According to r2SCAN, a neutral Si vacancy in V2SiO4 (space group Pnma) has a change of the net moment by a vacancy of 2 μB.
According to r²SCAN+rVV10, nickel(II) selenide (space group P4_2/m) has a calculated band gap of 0.00 eV.
According to HSE06, FeSb2O6 (space group P42/mnm) has a calculated band gap of 0.46 eV.
According to r2SCAN, Sc2Ti3Ge4 (space group P2_1/c) has a mean energy of a set of vacancies of 2.09 eV.
According to r2SCAN, Sc4RuCu3 (space group P4/mmm) has a bulk modulus of 106 GPa.
At the r²SCAN (on a learned potential's structures, which DFT didn't relax again where its forces were small, with any size correction from that potential's own relaxations) level, vanadium antimonate (space group I4_1md) shows a migration barrier for interstitial Cu along the easiest path of 0.227 eV.
At the r2SCAN level, the (20-1) surface plane of Sr3GaGe3 (space group C2/m) shows an adsorption energy of whole H2O in r2SCAN of -0.80 eV.
According to r2SCAN, the (11-20) surface plane of TiCoGe (space group P-62m) has a surface energy of 2.37 J/m².
At the HSE06 level, Cu2HgSiSe2S2 (space group C2) shows a calculated band gap of 1.23 eV.
According to r2SCAN, the (221) surface plane of Heusler Cu2HfAl has a work function of 3.86 eV.
At the r²SCAN+rVV10 level, the (102) surface plane of TaMo2 (space group I4/mmm) shows a surface energy of 3.69 J/m².
At the r²SCAN+rVV10 level, CsSbS2 (space group P2_1/c) shows a volume of 32.2 Å³ per atom. Measurements on it find a volume of 32.64 Å³/atom (diffraction).
At the r2SCAN level, strontium aluminate (space group R-3m) shows a density of 2.38 g/cm³, an energy above competing phases of 134 meV/atom and a cohesive energy of 6.10 eV/atom.
At the a hydrogen-like model (on r²SCAN's band mass) level, Sb on Ti's site in cubic SrTiO3 (space group Pm-3m) (remark: a hydrogen-like estimate) shows a defect's donor level, below the conduction-band bottom of 0.00 eV and a defect's deepest level, from the nearer band edge of 0.00 eV.
According to r2SCAN, a neutral Ni vacancy in TiNiIr2 (space group P4/mmm) has a change of the net moment by a vacancy of 0.00 μB.
At the DD-r²SCANH level, sodium trivanadate (space group P2_1/m) shows an excess of the least direct gap over the band gap by DD-r2SCANH of 0.17 eV.
According to r2SCAN, Sc8C2N3 (space group C2/m) has a surface energy of the lowest termination of the easiest face of 1.40 J/m² and a work function of the lowest termination of the easiest face of 4.42 eV.
At the r²SCAN+D4 level, Bi2Sb2Te2S (space group R-3m) shows a density of 7.12 g/cm³ and a states at Fermi level of 0.015 per eV per atom.
According to r²SCAN+U, LiMo2O4 (space group Imma) has a formation energy of -2.02 eV per atom.
According to r²SCAN+rVV10, Ge2Sb2S5 (space group P-3m1) has a volume of 22.8 Å³ per atom.
At the HSE06 level, Ne63Cl (space group Fm-3m) shows a calculated band gap of 0.00 eV.
At the PBEsol level, the (100) surface plane of La2Zn5Al (space group Amm2) shows a surface energy of 1.20 J/m².
At the r²SCAN+rVV10 level, Sr3Ga2N4 (space group Pnna) shows a shear modulus of 45 GPa and a Young's modulus of 117 GPa.
At the HSE06 level, Cu2MgSiSe4 (space group I-4) (no spin) shows a volume of 22.3 Å³ per atom. As measured, Cu2MgSiSe4 (Pmn21) has a volume of 21.98 Å³/atom (293 K, diffraction).